First-principles data

Calculations on wurtzite CdSe (P63mc) with MS-B86bl yield a V/N of 29.5 Å³/atom. When CdSe (P63mc) is measured, the volume is 28.05 Å³/atom (diffraction).
Calculations on MoSi₂W (Imm2) with SevenNet-l3i5 (machine-learned potential) yield a V/N of 15.1 Å³/atom.
With HSE06, we obtain for BiOY₃ (Pm-3m) a V/N of 22.0 Å³/atom.
With r²SCAN, we obtain for Ni2MnCu (C2/c) (remark: not the ground state) a V/N of 11.6 Å³/atom.
With HSE06, we obtain for CGaGd₃ (Pm-3m) a V/N of 23.9 Å³/atom.
With AM05, we obtain for Li₇O₆Ta (R3) a V/N of 9.3 Å³/atom.
Calculations on In₃NO₃ (R-3m) with PET-OMAD-S (machine-learned potential) yield a V/N of 13.7 Å³/atom.
With TM, we obtain for Ag₂CdGeS₂Te₂ (C2) a V/N of 25.6 Å³/atom.